Computed values

According to DFT-PBEsol, Ti3MoPb2 (Cmmm) has an atomic volume of 18.1 Å³/atom.
At the PBEsol+DMFT level, CoAu₂CuBi₂ (C2/m) shows a calculated E_gap of 0.00 eV.
At the WC level, TiCoPtAl (F-43m) shows a net magnetization of 0.42 μ_B/atom.
At the AM05 level, Mo₃Au₅ (Pmm2) (lattice parameters set to Mo₃Pd₅ values) shows a DOS near E_F (about ±0.2 eV) of 0.588 states/eV per atom.
At the DFT-PBEsol level, BaAg₂CuF₈ (I4̄) (under an applied pressure of 10 GPa) shows a DOS near E_F (about ±0.4 eV) of 0.286 states/eV per atom, a spin polarization near the Fermi level of 27.71 % and a maximum local spin moment of 0.514 μ_B.
At the MS-PBEl level, Mg₂ZnAl (P6₃/mmc) shows an atomic volume of 19.6 Å³/atom.
At the DFT (r2SCAN) level, Co3PdTe8 (C2/m) (+0.8% uniaxial strain along [010]) shows a maximum first-shell Co–neighbour separation r_max of 2.576 angstrom and a strain averaged over the two transverse directions of -0.291 %.
At the PET-OMat-S (machine-learned potential) level, Pt₁₆ZrBi (C2/m) shows a formation energy from the elements of -0.25 eV per atom.
At the DFT-PBEsol level, CoPd (R3̄m) (under an applied pressure of 3 GPa) shows a change in cell volume of -1.334 %.
At the DFT-PBEsol level, Cr₅Te₄ (I4/m) shows a formation energy from the elements of 0.02 eV per atom.
At the DFT-PBEsol level, BaFeRhO₆ (P312) (remark: doubtful) shows a formation energy from the elements of -1.46 eV per atom.
At the PET-OMat-S (machine-learned potential) level, Cr₂TaNbC₄ (R3̄m) (ordering with R3̄m symmetry, 20% of pairs unlike) shows a relative energy vs. the R3̄m ordering with 40% heteroatomic pairs of -0.963 meV per atom.
At the SCAN+rVV10 level, NaAlSe₂ (I4̄2d) shows a hole conductivity effective mass (directional harmonic mean) of 0.638 m_e.
According to DFT-PBEsol, RhFe₃ (Pmmn) (remark: doubtful) has a formation energy from the elements of 0.01 eV per atom.
At the HSE06+D3 level, C₅H₆N₂O₅ (P1̄) shows a lattice constant a of 5.862 angstrom, a b lattice parameter of 6.750 angstrom, a unit cell dimension c of 9.473 angstrom, a D_calc of 1.756 g/cm^3, an avg. NN distance r_NN of 1.113 angstrom and a shortest C–X distance (X in the first shell) of 1.078 angstrom. In the lab, it shows a = 5.899, b = 6.929, c = 9.592 Å (single crystal, 298 K, single-crystal X-ray diffraction, on the paper's own axes).
At the AM05 level, TiAl3-type Pd₃In (I4/mmm) (+3% axial strain along [100] at fixed cross-section) shows a DOS near E_F (about ±0.2 eV) of 0.417 states/eV per atom and a Fermi-surface average of v_F of 6.257 10⁵ m/s.
According to DFT (LDA), Y₇In₂Se₃ (C2/m) has a DOS near E_F (about ±0.4 eV) of 0.889 states/eV per atom.
According to DFT-PBEsol, Sc₄In₃S (Cmmm) has a DOS near E_F (about ±0.2 eV) of 0.542 states/eV per atom.
According to vdW-DF-C09, PdAu (Imma) (remark: doubtful: the k-mesh, or the interpolation on it, may be too coarse) has a DOS near E_F (about ±0.4 eV) of 0.878 states/eV per atom.
At the DFT (r2SCAN) level, ScNiCr₂O₆ (R3) (-3.6% axial strain in the [112̄0] direction) shows a DOS near E_F (about ±0.2 eV) of 0.396 states/eV per atom, a spin polarization near the Fermi level of 99.99 %, a maximum local spin moment of 2.630 μ_B, a strain energy of 8.960 meV per atom and a uniaxial stress σ (positive in tension) of -8.047 GPa.
At the DFT (r2SCAN) level, WZnAl₂ (Pmm2) shows a D_calc of 8.373 g/cm^3, an avg. NN distance r_NN of 2.713 angstrom, a lattice constant a of 2.713 angstrom, a b lattice parameter of 4.629 angstrom, a unit cell dimension c of 4.787 angstrom and a minimum W–neighbor distance d_min of 2.713 angstrom.
According to DFT-PBEsol, Pd3InSn2 (P6/mmm) (P6/mmm order with 60% unlike pairs) has a DOS near E_F (about ±0.4 eV) of 0.360 states/eV per atom.
At the rVV10 level, CdPI (Cmcm) shows a formation energy from the elements of -0.41 eV per atom.
According to DFT (LDA), MnRuSe₂ (P4̄m2) has a μ_orb of the most magnetic element of 0.044 μ_B.
At the PBEsol+D3(BJ) level, 4H-SiC (P63mc) (started as P63mc) shows an atomic volume of 10.2 Å³/atom. Experimentally, SiC (R3m) has a volume of 10.34 Å³/atom (diffraction).
At the DFT-PBEsol level, Mo₂Cu₃ (P4/nmm) shows a D_calc of 9.794 g/cm^3, an avg. NN distance r_NN of 2.549 angstrom, a lattice constant a of 2.602 angstrom, a unit cell dimension c of 19.16 angstrom and an average Mo-site bond length (12 nearest neighbors) of 2.700 angstrom.
At the DFT (r2SCAN) level, Ba3Lu2S6 (I4/mmm) shows a threshold energy for strong absorption (10 per micrometer) of 3.383 eV, an optical reflectivity at a wavelength of 589 nm of 17.71 %, a refractive index at a wavelength of 589 nm of 2.453, an absorption index k at 589 nm of 0.002, a refractive index at a wavelength of 193 nm of 1.967 and an absorption index k at 193 nm of 1.417.
According to DFT (LDA), NiFe₂Se₄ (C2/m) (ε_biax = -0.75% in the (001) plane) has a net magnetization of 0.49 μ_B/atom.
At the r²SCAN+D3(BJ) level, SrBi4O6Br2 (I4/mmm) shows a DOS near E_F (about ±0.4 eV) of 0.138 states/eV per atom.
At the PET-OMat-S (machine-learned potential) level, HfWO₄ (P4/nmm) shows a compression modulus of 249 GPa.
At the DFT (r2SCAN) level, Pb₂CdSnSe₄ (R3̄m) shows a compression modulus of 56 GPa.
According to hybrid DFT (HSE06), AgRu (R3̄m) has a calculated E_gap of 0.00 eV.